First-principles data

HfTaP2 (space group Imm2); r2SCAN (remark: the magnetic order is undecided); largest atom-resolved magnetic moment 0.12 μ_B; saturation magnetization 0.08 T; magnitude of the spin polarisation P at the Fermi energy 39 %
beta-CaSiO3 (space group P-1); r2SCAN; cell volume per atom 13.2 Å^3/atom [experimental value: volume = 13.36 Å³/atom (diffraction)]
ZnGa3GeP5 (space group C2221); r2SCAN; mass density 4.15 g/cc; ΔE vs. competing phases 3 meV atom⁻¹; cohesive energy per atom 3.51 eV per atom
WC-type MoN (space group P-6m2); r2SCAN+rVV10; shear modulus of elasticity 186 GPa; Young's modulus 479 GPa [experimental value: MoN (P63mc): shear modulus = 190 GPa (ultrasonic sound velocities)]
Ag2CdGeTe2Se2 (space group C2); r2SCAN with independent particles and HSE06's gap, at long wavelengths; long-wavelength birefringence in the independent-particle approximation 0.180; zero-frequency IPA refractive index n(0) 3.05
Ni3Sb (space group I4/mmm); r2SCAN; heat of formation -0.11 eV per atom [experimental value: Ni3Sb (δ, Pmmn): formation enthalpy = -75.3 kJ/mol]
Rb7Th2PSe10 (space group Cm); r2SCAN+rVV10; net spin moment 0.00 μB per atom
bixbyite Ga2O3; HSEsol; cell volume per atom 9.7 Å^3/atom [experimental value: Ga2O3 (C2/m): volume = 10.44 Å³/atom (273 K, diffraction)]
Cu2ZnSnSe4 (space group I-42m); HSE06; heat of formation -0.53 eV per atom [experimental value: Cu2ZnSnSe4 (I-4): formation enthalpy = -391.91 kJ/mol, or -0.50773 eV/atom (298 K, calorimetry from elements)]
AlSiAs (space group P3m1), temperature: 300; HSE06; lattice thermal conductivity along the c axis at 300 K (BTE, HSE06) 49.73 W/(m·K)
YZrONS (space group P3m1); r2SCAN; theoretical bandgap 1.93 eV
LiHf3N4(110) slab (space group Pm-3m); r2SCAN; surface formation energy 1.82 J/m2
delafossite CuFeO2; r2SCAN+rVV10; mass density 5.62 g/cc; ΔE vs. competing phases 43 meV atom⁻¹; cohesive energy per atom 4.92 eV per atom [experimental value: density = 5.52 g/cm³ (delafossite, synthetic)]
Ho2Ni3Si5 (space group Ibam); r2SCAN, from the optical spectrum; Drude plasma frequency 3.38 eV
AgGa2Si2As5 (space group Cc); r2SCAN; net spin moment 0.00 μB per atom
Ga3Mo4TeSe10 (space group P321), spin-restricted; r2SCAN+rVV10; heat of formation -0.68 eV per atom